Computed values

r2SCAN predicts that monoclinic TaV2C in No. 12 has a bulk modulus of 223 GPa.
perturbation theory (r2SCAN) predicts that tetragonal MgBeSn2As4 in No. 82 has an AMSET input high-frequency relative permittivity of 11.0.
r2SCAN gives a (2-1-13) slab of rhombohedral Ag3SnTe3 in No. 148 a surface energy σ of 0.19 J/m².
LDA gives a (013) slab of orthorhombic Ru2Si in No. 62 a surface energy σ of 2.62 J/m².
r2SCAN gives hexagonal YRh2Si in No. 194 a √⟨v_F²⟩ of 4.61 10⁵ m/s, an intraband plasma frequency for a-axis polarisation of 1.74 eV, an intraband plasma frequency for b-axis polarisation of 1.74 eV and a plasma frequency along the c axis of 4.80 eV.
a model fitted to full electron-phonon transport (PBEsol, on bands fitted to HSE06's, with spin-orbit coupling) predicts that chalcopyrite MgSiP2 has a maximum p-type power factor (direction-averaged, from a model fitted to full matrix elements) of 9.5 μW/(cm K²).
PBEsol gives tetragonal Pr2Pt2In in No. 127 an elastic shear modulus of 34 GPa and a tensile modulus of 92 GPa.
phonons alone in r2SCAN, at 300 K gives tetragonal Sc2Mg2Ag in No. 139 a r2SCAN electron mean free path at 300 K, including any spin-orbit correction of 5.3 nm and a resistivity due to electron-phonon scattering at 300 K of 31.12 uOhm cm.
r2SCAN predicts that cubic Ca3Cu6Zn2 in No. 229 has a ρ of 5.49 g/cm3, a formation energy ΔE_cp relative to the most competing phases of 34 meV per atom, a cohesive energy per atom of 3.10 eV per atom and a density of states at the Fermi energy of 0.47 per eV per atom.
r2SCAN+rVV10 predicts that monoclinic Ru2SeS3 in No. 4 has a r2SCAN-BTE κ_l ∥ a at 300 K of 22.11 W/m·K, a κ_lat,b (300 K, BTE, r2SCAN) of 22.89 W/m·K, a phonon thermal conductivity along the c axis at 300 K from r2SCAN Boltzmann transport calculations of 22.45 W/m·K, a MFP below which phonons contribute 50% of κ_lat at 300 K (r²SCAN, BTE) of 96.1 nm, an isotopically pure average lattice thermal conductivity at 300 K (r2SCAN, BTE) of 23.87 W/m·K and a 4ph scattering rate Γ_4ph normalised by the total rate for heat-carrying modes at 300 K (BTE with r2SCAN force constants) of 1.7 %.
r2SCAN+rVV10 predicts that a (001) slab of monoclinic TmMoO4F in No. 14 has a surface energy σ of 0.82 J/m².
r2SCAN predicts that tetragonal Zn2GeTe4 in No. 82 (temperature: 300) has a maximum directional lattice thermal conductivity at 300 K from the Boltzmann transport equation with r2SCAN of 5.46 W/m·K, an isotopically pure average lattice thermal conductivity at 300 K (r2SCAN, BTE) of 5.09 W/m·K, a 4ph scattering rate Γ_4ph normalised by the total rate for heat-carrying modes at 300 K (BTE with r2SCAN force constants) of 8.5 %, a MFP below which phonons contribute 50% of κ_lat at 300 K (r²SCAN, BTE) of 75.8 nm, a r2SCAN-BTE κ_l ∥ a at 300 K of 5.46 W/m·K and a κ_lat,b (300 K, BTE, r2SCAN) of 5.46 W/m·K.
r2SCAN+U predicts that CaAl2(PO4)2F2 in C2 has a bulk modulus of 115 GPa.
r2SCAN+rVV10 predicts that a (20-1) slab of monoclinic In5Te6 in No. 12 has a surface energy σ of 0.43 J/m².
HSE06 predicts that rhombohedral MgCN2 in No. 166 (carriers: electrons) (remark: or more) has a minimum vertical separation between the two lowest conduction bands near the CBM (HSE06) of 3 eV.
r2SCANh predicts that tetragonal MgBeSn2P4 in No. 82 has a computed energy gap of 1.98 eV.
r2SCAN gives hexagonal AcHg2 in No. 191 a ΔE_f of -0.57 eV per atom.
r2SCAN+rVV10 predicts that Mg2Sn2SbP3 in C2 has a total magnetic moment per atom of 0.00 μB per atom.
r2SCAN+rVV10 gives rhombohedral SeF6 in No. 148 a ρ of 3.57 g/cm3, a formation energy ΔE_cp relative to the most competing phases of -464 meV per atom and a cohesive energy per atom of 2.95 eV per atom.
Meep, on r2SCAN+rVV10 predicts that tetragonal BaAl3Si in No. 107 has a contrast of the reticle's dense line/space pattern of 93.4 % and a mask ΔBF between two pitches of 17.5 nm.
r2SCAN+rVV10 gives a (131) slab of orthorhombic Ba3Sc(CO3)F7 in No. 63 a surface energy σ of 0.64 J/m².
r2SCAN+rVV10 predicts that tetragonal MgTc in No. 129 has a current spin polarization P (majority minus minority) of 0.00 %, a √⟨v_F²⟩ of 5.48 10⁵ m/s, a minimum plasma energy ħω_p over all directions of 1.67 eV, a ρλ of 15.0 10⁻¹⁶ Ω m², a product of bulk resistivity and mean free path along the most favourable axis of 10.6 10⁻¹⁶ Ω m² and a worst-axis ρλ product of 92.4 10⁻¹⁶ Ω m².
r2SCAN predicts that monoclinic SrNiSn in No. 14 has a total magnetic moment per atom of 0.00 μB per atom.
Boltzmann equation in r2SCAN gives chalcopyrite LiGaTe2 in No. 122 a coherence fraction κ_C/(κ_P + κ_C) at 300 K from r2SCAN BTE calculations of 1.30 %, a ratio of largest to smallest principal lattice thermal conductivity at 300 K from the phonon Boltzmann equation at the r²SCAN level of 1.41, a lattice thermal conductivity along the least conductive direction at 300 K (BTE, r2SCAN) of 5.75 W/m·K, a mean fractional phonon linewidth at T = 300 K from r²SCAN Boltzmann transport calculations of 1.07 % and an average lattice thermal conductivity at 300 K from the Boltzmann transport equation with r2SCAN of 6.54 W/m·K.
r2SCAN, with a whole hole predicts that trigonal Ho2O2(CN2) in No. 164 (element: C, hole: whole) has a position of the first maximum in the first derivative of the full-core-hole C K-edge XAS spectrum of 287.6 eV, a full-core-hole first-peak position in C 1s XAS of 288.0 eV, a cross-section σ at the first carbon K-edge NEXAFS peak with a full 1s hole of 14.345 Mb and a C K-edge XAS energy at maximum intensity, E_max (FCH) of 288.0 eV.
HSE06 gives cubic Hf3N4 a computed E_g (direct) of 1.95 eV. In the lab, it shows a band gap of 1.8 eV (cubic Th3P4 type, nearly direct; spectroscopy combined with theory, soft X-ray spectroscopy).
r2SCAN+rVV10 gives tetragonal Nd(HCO2)(SO4)·H2O in No. 76 an atomic volume of 10.5 Å^3/atom. In the lab, it shows a volume of 10.94 Å³/atom (296 K, diffraction).
Boltzmann equation in the hybrid HSE06+D3 gives monoclinic BiTeSe in No. 12 (remark: without scattering by electrons) a lattice thermal conductivity anisotropy ratio κ_max/κ_min at 300 K (BTE, HSE06) of 4.64, a min. principal κ_L (300 K, BTE, HSE06) of 0.84 W/m·K and a κ_l,avg (HSE06, T = 300 K) of 2.21 W/m·K.
a photodiode's simulation (drift-diffusion, with HSE06's gap and carriers and r2SCAN+rVV10's spectrum) gives cubic RhSbS in No. 198 (remark: for evenly absorbed light, since the calculation absorbs none) a photodetector bandwidth of 2.51 GHz and a saturation current density J_sat of 666.0 A/cm².
r2SCAN+rVV10 gives tetragonal Cu2BeSnTe4 in No. 82 a r2SCAN-BTE κ_l ∥ a at 300 K of 9.79 W/m·K, a κ_lat,b (300 K, BTE, r2SCAN) of 9.79 W/m·K, a phonon thermal conductivity along the c axis at 300 K from r2SCAN Boltzmann transport calculations of 8.34 W/m·K, a MFP below which phonons contribute 50% of κ_lat at 300 K (r²SCAN, BTE) of 130.7 nm, an isotopically pure average lattice thermal conductivity at 300 K (r2SCAN, BTE) of 9.56 W/m·K and a 4ph scattering rate Γ_4ph normalised by the total rate for heat-carrying modes at 300 K (BTE with r2SCAN force constants) of 14.1 %.
r2SCAN+rVV10 predicts that cubic ZnRh2O4 in No. 227 has a bulk modulus of 207 GPa.
the Boltzmann equation for a metal (r2SCAN, scaled by Ziman's formula, with PBEsol's spin-orbit correction) gives hexagonal TiTa2AlC2 in No. 194 a phonon-limited resistivity at 77 K from the Ziman formula (r2SCAN, including any spin-orbit correction) of 2.09 uOhm cm.